DFT results

[the learned potential PET-OMATPES, at its own relaxed structure and not DFT's] monoclinic Y2CoTiO6 in P2_1/m, monoclinic: V0 (MLIP-relaxed structure) = 11.14 Å3/atom, MLIP formation energy (MLIP-relaxed structures) = -3.195 eV/atom, ML-potential decomposition energy (negative if stable, all structures relaxed with the same potential) = 23 meV/atom
[hybrid DFT (HSE06)] monoclinic Cs2Ca3Ge8 in C2/m, monoclinic: calculated direct band gap = 1.54 eV
[DFT (r2SCAN)] Li2MgTi3O8 in R-3m: E_f = -3.07 eV/atom
[DFT (r2SCAN)] triclinic KEuAlNbO6 in P1, triclinic: E_f = -2.94 eV/atom
[DFT (r2SCAN)] tetragonal Y8Pt7As5 in P4/mmm, tetragonal: net magnetic moment μ = 0.00 μ_B/atom
[hybrid DFT (HSE06)] triclinic CaZrSiO5 in P-1, triclinic: calculated direct band gap = 6.29 eV
[evGW0 from r2SCAN] triclinic Cs2Zn3Nb2S9 in P1, triclinic: smallest direct gap from eigenvalue self-consistent GW0 = 3.77 eV
[DFT (r2SCAN)] trigonal Tl2SrO2 in P-3m1, trigonal: atomic volume = 21.3 Å3/atom
[DFT (r2SCAN)] orthorhombic CaGdB8 in Cmmm, orthorhombic: K0 = 166 GPa
[DFT (r2SCAN)] orthorhombic GdAu2 in Pnma, orthorhombic: atomic volume = 21.9 Å3/atom
[r2SCAN+rVV10] Nd2MgMo2O10 in P21/c (remark: 4f moments left out): net magnetic moment μ = 0.00 μ_B/atom
[PBEsol+DMFT at 600 K, paramagnetic] orthorhombic La2Be2MnO7 in P2_12_12, orthorhombic, double counting: following, kelvin: 600: paramagnetic DFT+DMFT gap = 1.2 eV, largest long-lived local moment along one axis in paramagnetic DMFT = 2.9 Bohr magnetons, highest DMFT-calculated instantaneous local moment along the quantization axis = 3.10 Bohr magnetons
[DFT-PBE] orthorhombic ZrO2 in Cmcm, orthorhombic: atomic volume = 25.7 Å3/atom; vs observed: ZrO2 (P21/c): volume 11.88 Å³/atom (diffraction)
[r2SCAN+U] orthorhombic KNiO2 in P2_12_12_1, orthorhombic: E_f = -1.20 eV/atom
[DFT-PBE] monoclinic AgCuF8 in C2/m, monoclinic: atomic volume = 15.1 Å3/atom
[r2SCAN+U] trigonal Fe2PdO6 in P312, trigonal: maximum local magnetic moment = 3.94 Bohr magnetons, Js = 0.00 T, energy of the lowest non-ferromagnetic order relative to the ferromagnetic state = -11 meV per magnetic atom
[DFT (r2SCAN)] L21 Rh2MnSb: mass density = 10.25 g cm⁻³, decomposition energy ΔEd (compound minus competing phases) = 61 meV/atom, crystal binding energy relative to isolated atoms = 4.63 eV/atom, density of states at the Fermi level = 0.61 per eV per atom
[DFT (r2SCAN)] D022-ScAl3 in I4/mmm: mass density = 2.97 g cm⁻³, crystal binding energy relative to isolated atoms = 4.08 eV/atom, density of states at the Fermi level = 0.47 per eV per atom; vs observed: ScAl3 (Pm-3m): density 3.032 g/cm³ (X-ray density)
[DFT (r2SCAN)] Sr2TcO4 in I4/mmm: net magnetic moment μ = 0.00 μ_B/atom
[DFT (r2SCAN)] cubic AcMgZn2 in Fm-3m, cubic: atomic volume = 24.2 Å3/atom
[r2SCAN+rVV10] Tl2Pb2Se3 in R-3m: E_f = -0.56 eV/atom
[DFT-PBE] KClO3 in P63mc: net magnetic moment μ = 0.00 μ_B/atom
[DFT (r2SCAN)] tetragonal MnAuSb in I-4m2, tetragonal: maximum local magnetic moment = 4.20 Bohr magnetons, Js = 0.00 T, absolute DOS spin polarization at EF = 0.0 %, energy of the lowest non-ferromagnetic order relative to the ferromagnetic state = -172 meV per magnetic atom; vs observed: MnAuSb (F-43m): ordered moment 4.2 μB (for Mn)
[r2SCAN+U] Co2(AsO4)F in I41/amd: calculated direct band gap = 3.19 eV
[DFT (r2SCAN)] tetragonal RbFeF3 in P4/mmm, tetragonal: maximum local magnetic moment = 3.41 Bohr magnetons, Js = 0.00 T, energy of the lowest non-ferromagnetic order relative to the ferromagnetic state = -68 meV per magnetic atom; vs observed: RbFeF3 (Pm-3m): ordered moment 4.6 μB (for Fe); RbFeF3 (phase not stated): saturation moment per atom 0.103 μB (1.46 K, weak spontaneous moment)
[DFT (r2SCAN)] trigonal Mn2FeBe3 in P-3m1, trigonal: atomic volume = 9.8 Å3/atom
[hybrid DFT (HSE06)] CdAl2SnN4 in Pc: calculated direct band gap = 2.57 eV
[hybrid DFT (HSE06)] RbLuF4 in P-3m1: E_f = -3.76 eV/atom
[DFT (r2SCAN)] triclinic Rb3NbO2(O2)2 in P1, triclinic: net magnetic moment μ = 0.00 μ_B/atom
[r2SCAN+rVV10] cubic Ba2BiTaO6: mass density = 8.01 g cm⁻³, decomposition energy ΔEd (compound minus competing phases) = 22 meV/atom, crystal binding energy relative to isolated atoms = 6.06 eV/atom
[DFT (r2SCAN)] Pb2SnF6 in Fmm2: net magnetic moment μ = 0.00 μ_B/atom
[hybrid DFT (HSE06)] monoclinic CuCoF6 in C2/m, monoclinic: Eg^HSE06 = 3.05 eV